| Compound | Symmetry | Case | Functional | Remark | Result | experiment |
|---|---|---|---|---|---|---|
| Ti2Nb2VN5 | P3m1 | - | PET-OMAD-S (machine-learned potential) | - | cell volume per atom 9.8 Å³ per atom | - |
| AlGa<sub>4</sub>InNP<sub>5</sub> | Cm, no. 8 | - | PET-MAD-S 1.6 (machine-learned potential) | - | cell volume per atom 19.4 Å³ per atom | - |
| CaB2S4 | Cccm | - | PBEsol | without LO-TO splitting | highest Γ-point phonon frequency 801 cm-1 | - |
| Au<sub>2</sub>CsK<sub>2</sub>P<sub>2</sub>Rb | Pm, no. 6 | - | HSE06 | - | cell volume per atom 31.5 Å³ per atom | - |
| MgCdGa<sub>4</sub>O<sub>8</sub> (magnesium cadmium gallium oxide) | F-43m, no. 216 | - | PBEsol | - | bulk modulus 173 GPa | - |
| AlO<sub>2</sub>STi<sub>4</sub> | P-6m2, no. 187 | - | LDA | - | cell volume per atom 11.9 Å³ per atom | - |
| indium(I) sulfide | P-3m1, no. 164 | - | LDA | - | density of states N(E) averaged over approximately E<sub>F</sub> ± 0.2 eV 0.308 states/eV per atom; mean carrier speed at the Fermi energy 8.963 10⁵ m/s | - |
| Pb5STe4 | C2/m | - | rSCAN | - | cell volume per atom 32.9 Å³ per atom | - |
| CaZnW<sub>2</sub>O<sub>8</sub> (calcium zinc tungsten oxide) | I-4, no. 82 | - | HSE06 | - | cell volume per atom 12.1 Å³ per atom | - |
| HfMo5Ga2 | P-4m2 | on the lattice of HfCr5Ga2 | SOGGA | doubtful | density of states N(E) averaged over approximately E<sub>F</sub> ± 0.2 eV 0.486 states/eV per atom | - |
| Ge<sub>3</sub>N<sub>8</sub>Si<sub>2</sub>Sn | Pm, no. 6 | - | r2SCAN+D3(BJ)-ATM | - | m<sub>h</sub>* (harmonic average over directions) 1.427 m0 | - |
| intermetallic Pt<sub>2</sub>Cu<sub>5</sub>Ni | I4/mmm, no. 139 | (100) in-plane biaxial strain of +2% | PBEsol | - | min. optical phonon freq. at Γ (imag. as negative) 56.46 cm-1 | - |
| CuMg<sub>2</sub>AlTe<sub>4</sub> (copper magnesium aluminum telluride) | I-42m, no. 121 | - | MACE-MPA-0 (machine-learned potential) | - | formation energy per atom -0.62 eV per atom | - |
| gallium nitride | - | uniaxial strain ε = +2.4% along [11-20] | evGW0@r2SCAN | doubtful: the result may have an error that comes from the set-up or the analysis | calculated energy band gap 3.23 eV | unstrained GaN (wurtzite, P63mc): band gap 3.39 eV (298 K) |
| CaIn<sub>4</sub>Sb<sub>2</sub> (calcium indium antimonide) | C2/m, no. 12 | - | PET-MAD-S 1.6 (machine-learned potential) | - | cell volume per atom 27.6 Å³ per atom | - |
| Al<sub>6</sub>As<sub>5</sub>Sb | Pmm2, no. 25 | - | r2SCAN | - | calculated minimum direct energy gap 1.189 eV | - |
| Ba2RuInO6 | Fm-3m | - | PBEsol+U | not the ground state | largest local spin magnetic moment μ<sub>spin</sub> 1.888 Bohr magnetons | - |
| zinc-blende CdSe | F-43m | -3% biaxial strain in the (110) plane | LDA | - | cell volume per atom 26.8 Å³ per atom | unstrained CdSe (P63mc): volume 28.05 Å³/atom (diffraction) |
| Ru4PtNi | Cmmm | - | HSE06 | - | formation energy per atom 0.10 eV per atom | - |
| BaCa3Ag4Sn4 | C2 | - | BLYP | doubtful: it includes the strain energy of another functional's geometry | excess enthalpy over a mechanical mixture of Imm2 BaAgSn and Imm2 CaAgSn 15.44 meV atom⁻¹ | - |
| intermetallic CoMn<sub>3</sub>Ni<sub>4</sub> | P4/mmm, no. 123 | - | PBEsol | not the ground state | bulk modulus 217 GPa | - |
| alpha-cristobalite GeO2 | P41212 | +1.5% uniaxial strain along [100] | HISS | - | cell volume per atom 15.9 Å³ per atom | unstrained GeO2 (P42/mnm): volume 9.22 Å³/atom (diffraction) |
| Ti<sub>6</sub>AlSi (titanium aluminum silicide) | P-6m2, no. 187 | - | PET-OMat-S (machine-learned potential) | - | second-order elastic constant C<sub>11</sub> 120.3 GPa; second-order elastic constant C<sub>12</sub> 157.1 GPa; second-order elastic constant C<sub>13</sub> 84.28 GPa; second-order elastic constant C<sub>33</sub> 205.2 GPa; second-order elastic constant C<sub>44</sub> 59.89 GPa | - |
| VSnO<sub>4</sub> (vanadium tin oxide) | Cmmm, no. 65 | - | PBEsol+U | - | largest local spin magnetic moment μ<sub>spin</sub> 1.037 Bohr magnetons | - |
| GeO<sub>8</sub>SiSn<sub>2</sub> | I-4m2, no. 119 | - | PBEsol | - | calculated minimum direct energy gap 1.653 eV | - |
| Ga4B2As3Sb3 | P3m1 | +1.5% biaxial strain in the (0001) plane | B1WC | - | cell volume per atom 22.6 Å³ per atom | - |
| LaCdSi<sub>2</sub> (lanthanum cadmium silicide) | P-3m1, no. 164 | - | PET-MAD-S 1.6 (machine-learned potential) | without LO-TO splitting | highest Γ-point phonon frequency 278 cm-1 | - |
| GeMoSi | C2/c, no. 15 | - | r2SCAN | - | cell volume per atom 14.2 Å³ per atom | - |
| MgAg<sub>2</sub>PbSe<sub>4</sub> (magnesium silver lead selenide) | I-42m, no. 121 | - | LAK | - | density of states N(E) averaged over approximately E<sub>F</sub> ± 0.2 eV 0.077 states/eV per atom | - |
| Ag<sub>3</sub>TiF<sub>7</sub> (silver titanium fluoride) | R3m, no. 160 | - | GW (G0W0 from r2SCAN) | - | calculated energy band gap 3.58 eV | - |
| intermetallic Rh<sub>2</sub>CuAl<sub>2</sub> | P3m1, no. 156 | - | r2SCAN | - | ρ<sub>calc</sub> 7.233 g/cm³; average nearest-neighbour interatomic distance 2.471 Å; length of lattice vector a 4.104 Å; lattice parameter c 5.090 Å; ⟨d⟩ from the Rh site to its 11 NNs 2.628 Å | - |
| indium phosphide | - | - | vdW-DF-cx | without LO-TO splitting | highest Γ-point phonon frequency 298 cm-1 | highest zone-centre phonon 305 cm⁻¹ (zinc blende, single crystal, 300 K, Raman scattering) |